Calculated properties

Formula  Space group  Case  Theory  V/N [Å^3/atom]  expt.
K2B3C2N  #5  -  r²SCAN+rVV10  21.6  -
magnesium tin oxide Mg2SnO4  #62  -  r2SCAN  11.6  -
cobalt aluminum phosphide Co2AlP  #123  -  r2SCAN  13.4  -
Pt3CuAg2  R-3m  -  r2SCAN  15.2  -
intermetallic Nd2NiSn  #63  -  PBEsol  23.9  -
Zn3V2O8  P-1  -  r2SCAN  12.3  -
B3ON2F  #1  -  r²SCAN+rVV10  9.8  -
CuNiW4O11Te2  #119  -  r2SCAN  15.8  -
indium tungsten nitride In18WN20  #31  -  r2SCAN  15.8  -
CsTa14Si14N35  #174  -  r2SCAN  13.0  -
potassium tungsten nitride KW2N3  #187  -  r2SCAN  11.5  -
yttrium rhenium carbide Y3ReC6  #176  -  r2SCAN  16.3  -
nickel zinc germanide Ni4ZnGe3  #146  -  r2SCAN  12.4  -
magnesium hafnium molybdenum nitride MgHf4MoN6  #12  -  r2SCAN  11.1  -
Sc28InAs24Te8  #164  nonmagnetic calculation  r²SCAN+rVV10  22.3  -
Nb3WC4  R-3m  -  r²SCAN+rVV10  11.0  -
strontium lead telluride SrPbTe2  #166  -  r²SCAN+rVV10  35.8  -
Bi3O2S2I  P4mm  -  r²SCAN+D4  23.3  -
PbSbF7  #4  -  r2SCAN  17.6  -
RaCa2La9Cu6N12  #38  -  r2SCAN  17.5  -
Sr2Si3O8  #14  -  r2SCAN  15.2  -
cesium rubidium silver phosphide Cs3Rb2AgP2  #194  -  r2SCAN  39.6  -
intermetallic W3Ni4Pt2  #11  -  r2SCAN  13.3  -
sodium gallium oxide NaGaO2  #33  -  HSE06  13.2  volume = 13.12 Å³/atom (diffraction)
cobalt rhenium nitride CoReN2  #174  -  r2SCAN  10.7  -
Bi24O32(BO4)(BO3)  #146  -  r2SCAN  16.0  -
La3B3N  #12  -  r2SCAN  19.6  -
calcium gallium oxide CaGa4O7  #11  -  r2SCAN  12.2  CaGa4O7 (C2/c): volume = 13.36 Å³/atom (diffraction)
Ag16Cd8Ge7RuS32  #1  -  r²SCANh  23.0  -
Ca7Zn16SiSb16  #12  -  HSEsol  24.4  -
zirconium titanium nitride Zr3Ti4N8  #166  -  r2SCAN  11.1  -
PtGa  P4/mmm  -  r2SCAN  14.9  -